Li2YO6I (R-3) by DFT-r2SCAN (remark: doubtful) -> m<sub>h</sub>* (harmonic average over directions) 2.788 m0
Ga<sub>2</sub>In<sub>3</sub>PSb<sub>4</sub> (#44), (100) surface plane, 6.6 Å film by DFT-r2SCAN -> surface energy 0.5 J/m^2
RuPdP (F-43m), Pt substituting for Pd, 1 in 8 by DFT-r2SCAN -> energy of substitution 0.0 eV
In<sub>3</sub>Au<sub>8</sub>La<sub>3</sub> (#12), neutral In-on-La antisite defect (In<sub>La</sub>) (18-fold site), 28-atom cell, from the pure elements by DFT-HSE06 (remark: doubtful: it includes the strain energy of another functional's geometry) -> formation energy E<sub>f</sub> 2.6 eV
Ag<sub>8</sub>Y (#139), (110) surface plane, 18.6 Å film by DFT-r2SCAN -> density of states within about 0.2 eV of the Fermi energy 0.436 states/eV per atom
RhCaN (#123), (110) surface plane, 7.5 Å film by DFT-HSE06 -> calculated bandgap energy 0.0 eV
InScGe<sub>2</sub>O<sub>7</sub> (#5), Sc-site Ca (Ca<sub>Sc</sub>), 1 in 4 by DFT-r2SCAN -> energy of substitution 4.0 eV
Pd<sub>13</sub>Pt<sub>3</sub> (#38), neutral vacancy on the Pd sublattice (V<sub>Pd</sub>) (site 1 of 7), 32-atom cell by HSE12 -> density of states within about 0.4 eV of the Fermi energy 0.963 states/eV per atom
Ag9ZnIn2 (P4/mmm), neutral Ag interstitial, 24-atom cell, from the pure elements by DFT-HSE06 (remark: doubtful: it includes the strain energy of another functional's geometry) -> formation energy E<sub>f</sub> 3.4 eV
ZnPdRhMg (#216) by r2SCAN+SOC -> ΔE<sub>f</sub> -0.6 eV per atom
Ti3Nb3GeSi2 (P-62m), (10-10) surface, 11.8 Å film by r2SCAN+D3(BJ) -> electron work function 4.2 eV
In<sub>4</sub>SbTe<sub>3</sub> (#139), (100) surface plane, 9.2 Å film by SOGGA (remark: doubtful: it includes the strain energy of another functional's geometry) -> surface energy 0.4 J/m^2
Cu<sub>2</sub>PbBaTe<sub>4</sub> (#74) by DFT-r2SCAN -> density of states within about 0.4 eV of the Fermi energy 0.210 states/eV per atom
InTe (Fm-3m), Ag substituting for In, 1 in 16 by DFT-HSE06 -> density of states within about 0.4 eV of the Fermi energy 0.351 states/eV per atom
CdAg<sub>2</sub>SiSe<sub>2</sub>Te<sub>2</sub> (#5), Si-site B (B<sub>Si</sub>), 1 in 4 by N12 -> calculated widest DOS gap near the Fermi level E<sub>F</sub> 0.412 eV, calculated energy gap between occupied and unoccupied states 0.000 eV
Hf2PtSe4Te2 (Cm) by r2SCAN+D3(BJ) (remark: doubtful) -> electron band mass 1.59 m0
In<sub>5</sub>Ag (#65), (010) surface plane, 6.5 Å film by DFT-PBEsol -> density of states within about 0.2 eV of the Fermi energy 0.636 states/eV per atom
Ga<sub>5</sub>N<sub>2</sub>As<sub>2</sub>Sb (#160), (11-20) surface plane, 3.7 Å film by r2SCAN+D3(BJ) -> surface energy 0.2 J/m^2
SnS (#19), (001) surface plane, 19.4 Å film by DFT-PBEsol -> calculated minimum vertical band gap 0.537 eV [measured: bulk SnS (orthorhombic layered, Pnma): smallest direct gap 1.33 eV (single crystal, 300 K, spectroscopic ellipsometry)]
NbTi<sub>3</sub>Zr<sub>3</sub>N<sub>7</sub> (#8), N-site O (O<sub>N</sub>) (site 1 of 7), 1 in 21 by DFT-r2SCAN -> lattice constant a 10.36 angstrom, length of lattice vector b 3.129 angstrom, c 9.392 angstrom, ⟨d<sub>NN</sub>⟩ (dopant site, 6-fold coordination) 2.296 angstrom, relative change in mean atomic volume 0.081 %
LaAu2ZnAl, (100) film, about 8 Å thick, with Ga for the outermost Al by DFT-HSE06 -> calculated bandgap energy 0.0 eV
In4SeS3, sheet by PBE0@PBE (remark: doubtful) -> VBM depth below vacuum 7.0 eV
ordered Ta<sub>0.5</sub>Nb<sub>0.5</sub>W (#216), Ta-site Zr (Zr<sub>Ta</sub>), 12.5% Zr by DFT-PBEsol -> density of states within about 0.4 eV of the Fermi energy 0.724 states/eV per atom
NiHfSc, (001)-oriented slab, about 8 Å thick (on the ordered crystal's own axes), with Ti for the outermost Sc by DFT-PBEsol -> electron work function 3.7 eV
fluorite-type PtAl2 (Fm-3m) by optB88-vdW -> density of states within about 0.4 eV of the Fermi energy 0.382 states/eV per atom
Sn8As6SeS (Immm) by DFT-r2SCAN -> mass density 6.485 g/cm^3, average nearest-neighbour interatomic distance 2.864 angstrom, lattice constant a 8.156 angstrom, length of lattice vector b 8.166 angstrom, c 11.61 angstrom, mean separation ⟨d⟩ between sulfur and its 6 closest neighbors 2.917 angstrom
Sn<sub>4</sub>Pt<sub>3</sub> (#166) by DFT-PBEsol -> B<sub>0</sub> 126 GPa
Ti4VIr3 (I4/mmm) by DFT-PBEsol -> minimum optical phonon frequency ω<sub>min</sub> at the Γ point (imaginary modes negative) 128.3 1/cm
Ag<sub>3</sub>Te (#12), neutral vacancy on the Ag sublattice (V<sub>Ag</sub>) (site 2 of 3), 32-atom cell by DFT-PBEsol -> density of states within about 0.4 eV of the Fermi energy 0.226 states/eV per atom
Ti<sub>4</sub>C<sub>3</sub>N (#221), neutral vacancy on the Ti sublattice (V<sub>Ti</sub>) (next to 6 C), 32-atom cell, from the pure elements by PET-OMAD-S (machine-learned potential) -> formation energy E<sub>f</sub> 8.2 eV
SnCa<sub>6</sub>O<sub>8</sub> (#225), O-site H (H<sub>O</sub>) (6-fold site), 1 in 16 by sX-LDA (remark: doubtful) -> total spin magnetic moment of the cell 0.500 μ_B, highest spin magnetic moment among all atomic sites 0.027 μ_B
Hf3NbAl2C2 (P3m1), neutral C interstitial, 32-atom cell, from the pure elements by DFT-HSE06 (remark: doubtful: it includes the strain energy of another functional's geometry) -> formation energy E<sub>f</sub> 1.5 eV